{"compound": "Ga₃BN₂Sb₂", "space_group": "Pm", "method": "rVV10", "ΔH_f [eV atom⁻¹]": -0.1}
{"compound": "BaBiPO₆", "space_group": "P312", "method": "DFT (r2SCAN)", "volumetric mass density [g cm⁻³]": 5.967, "average nearest-neighbour interatomic distance [Å]": 1.881, "unit cell dimension a [Å]": 5.157, "lattice parameter c [Å]": 5.719, "average nearest-neighbor distance at the 6-coordinate P site [Å]": 1.732}
{"compound": "Lu₂PN₂", "space_group": "I4/mmm", "method": "DFT-LDA", "D(E) averaged from about 0.2 eV below to about 0.2 eV above E_F [states/eV per atom]": 0.388}
{"compound": "3R-TaSe2", "space_group": "R3m", "system": "at 6 GPa", "method": "DFT-LDA", "D(E) averaged from about 0.2 eV below to about 0.2 eV above E_F [states/eV per atom]": 0.749, "avg. Fermi velocity v_F [10⁵ m/s]": 3.050}
{"compound": "Ru₄Cu", "space_group": "Immm", "method": "MS-B86bl", "D(E) averaged from about 0.2 eV below to about 0.2 eV above E_F [states/eV per atom]": 1.002}
{"compound": "ZnAlSbSe", "space_group": "R3m", "method": "hybrid DFT (HSE06)", "cell volume per atom [Å^3/atom]": 26}
{"compound": "Fe2O3", "space_group": "Ia-3", "measured": "Fe2O3 (maghemite (γ)): saturation moment per atom = 0.5 μB", "method": "OFR2", "magnetic moment [μB/atom]": 1.6}
{"compound": "fergusonite lutetium orthoniobate", "space_group": "C2/c", "method": "hybrid DFT (HSE06)", "energy at which optical absorption first reaches 10 per micrometre [eV]": 5.697, "reflectance R at λ = 589 nm [%]": 13.62, "n(589 nm)": 2.170, "optical extinction coefficient at a wavelength of 589 nm": 0.000, "n(193 nm)": 2.965, "optical extinction coefficient at a wavelength of 193 nm": 0.920}
{"compound": "Ca₅Ga₄Sn", "space_group": "P4/mmm", "method": "MACE-MPA-0 (machine-learned potential)", "Hill-averaged shear modulus G_H [GPa]": 27.27, "Young's modulus E in the Hill approximation [GPa]": 65.09, "C11 [GPa]": 60.40, "C12 [GPa]": 19.13, "C13 [GPa]": 24.53, "C33 [GPa]": 61.92}
{"compound": "FeMg6Ge2", "space_group": "P-62m", "system": "-3% biaxial strain in the (11-20) plane", "method": "DFT (r2SCAN)", "cell volume per atom [Å^3/atom]": 18}
{"compound": "Sn₂WMoS₈", "space_group": "P3m1", "system": "-0.5% uniaxial strain along [1-100]", "method": "HSE06+D3(BJ)", "theoretical band gap [eV]": 0.3}
{"compound": "CaVMnP2", "space_group": "I-4m2", "method": "rVV10", "remark": "doubtful: it relaxed to a cell whose proportions differ from the given one's by over 8%", "D(E) averaged from about 0.2 eV below to about 0.2 eV above E_F [states/eV per atom]": 0.615, "electron spin polarization in an energy window around E_F [%]": -26.97, "Hill-averaged shear modulus G_H [GPa]": 25.38, "Young's modulus E in the Hill approximation [GPa]": 67.69, "C11 [GPa]": 102.5, "C12 [GPa]": 67.36}
{"compound": "BaTaNO₂", "space_group": "Imma", "method": "DFT (r2SCAN)", "theoretical lowest direct band-gap energy E_dir [eV]": 0.810}
{"compound": "double perovskite Sc₂MnNiO₆", "method": "DFT (r2SCAN)", "ΔH_f [eV atom⁻¹]": -2.8}
{"compound": "AgCuIn2S4", "space_group": "P1", "method": "DFT (r2SCAN)", "ΔH_f [eV atom⁻¹]": -0.6}
{"compound": "MgScIr₄", "space_group": "F4̄3m", "method": "hybrid DFT (HSE06)", "cell volume per atom [Å^3/atom]": 16}
{"compound": "wurtzite ZnTe", "space_group": "P63mc", "system": "+2% uniaxial strain along [11-20], other dimensions held", "measured": "ZnTe (P63mc): band gap = 2.3 eV (nanostructure, micro-photoluminescence of single nanowires at room temperature); unstrained ZnTe (F-43m): hole mass = 0.6 m_e (300 K)", "method": "hybrid DFT (HSE06)", "theoretical lowest direct band-gap energy E_dir [eV]": 2.056, "directionally averaged hole effective mass (harmonic mean) [mₑ]": 0.313, "strain energy E_s [meV per atom]": 2.287, "uniaxial stress (tension positive) [GPa]": 1.551}
{"compound": "Lu₂ScCuO₆", "space_group": "P1̄", "method": "SevenNet-0 (machine-learned potential)", "cell volume per atom [Å^3/atom]": 12}
{"compound": "CrNi₅Cu₂", "space_group": "I4/mmm", "method": "DFT (r2SCAN)", "incompressibility [GPa]": 194}
{"compound": "Hf2Co3Ni4", "space_group": "C2/m", "system": "-2.4% biaxial strain in the (010) plane", "method": "DFT (PBEsol)", "cell volume per atom [Å^3/atom]": 12}
{"compound": "C₁₀H₂CuF₁₂O₄", "space_group": "P1̄", "system": "at 2 GPa", "method": "r2SCAN+D3(BJ)-ATM", "largest local magnetic moment (spin contribution) [μB]": 0.660}
{"compound": "Bi2TeO6", "space_group": "Cmce", "system": "at 9 GPa", "method": "hybrid DFT (HSE06)", "theoretical lowest direct band-gap energy E_dir [eV]": 3.076, "median energy of optical transitions [eV]": 8.619}
{"compound": "HfFe₂Pd₉", "space_group": "P4/mmm", "system": "+2% biaxial strain in the (110) plane", "method": "PET-OMat-S (machine-learned potential)", "strain energy E_s [meV per atom]": 10.88, "mean in-plane stress σ_∥ (positive = tensile) [GPa]": 5.585}
{"compound": "B₇N₃P₃As", "space_group": "Imm2", "system": "+1.6% uniaxial strain along [001]", "method": "GFN1-xTB (tight binding)", "cell volume per atom [Å^3/atom]": 9}
{"compound": "Hf5MoCo4", "space_group": "P4/mmm", "method": "PBEsol+SOC", "magnetic moment [μB/atom]": 0.2}
{"compound": "AuCu3-type UIr₃", "measured": "Debye temperature = 293 K (AuCu3 type, polycrystal, calorimetric, low-temperature specific heat)", "method": "DFT (PBEsol)", "C44 [GPa]": 146.1, "isotropic Poisson ratio (VRH)": 0.302, "longitudinal sound velocity v_l (polycrystalline) [km/s]": 4.777, "polycrystalline transverse sound velocity [km/s]": 2.545, "Debye characteristic temperature from elastic data [K]": 335.9}
{"compound": "Mn3PtN", "space_group": "P-4m2", "method": "DFT (PBEsol)", "remark": "doubtful", "magnetocrystalline anisotropy energy (positive for an easy axis) [meV per atom]": -0.454, "K_u [MJ/m³]": -6.425}
{"compound": "LiCa5Ag5Sn", "space_group": "Imm2", "method": "DFT (PBEsol)", "ΔH_f [eV atom⁻¹]": -0.3}
{"compound": "Au₂GeSe₃", "space_group": "Cc", "method": "DFT (r2SCAN)", "average nearest-neighbor distance at the 4-coordinate Au site [Å]": 2.680}
{"compound": "InGa₅B₂As₈", "space_group": "R3m", "method": "PET-OMat-S (machine-learned potential)", "Hill-averaged shear modulus G_H [GPa]": 38.19, "Young's modulus E in the Hill approximation [GPa]": 95.97, "C11 [GPa]": 112.8, "C12 [GPa]": 39.95, "C13 [GPa]": 34.71, "C33 [GPa]": 150.2}
{"compound": "Sr₂Ir", "space_group": "C2/m", "method": "DFT (r2SCAN)", "shortest Ir–X distance (X any atom) [Å]": 2.554}
{"compound": "Ni5InCu4Bi2", "space_group": "Cm", "method": "MACE-MPA-0 (machine-learned potential)", "incompressibility [GPa]": 110}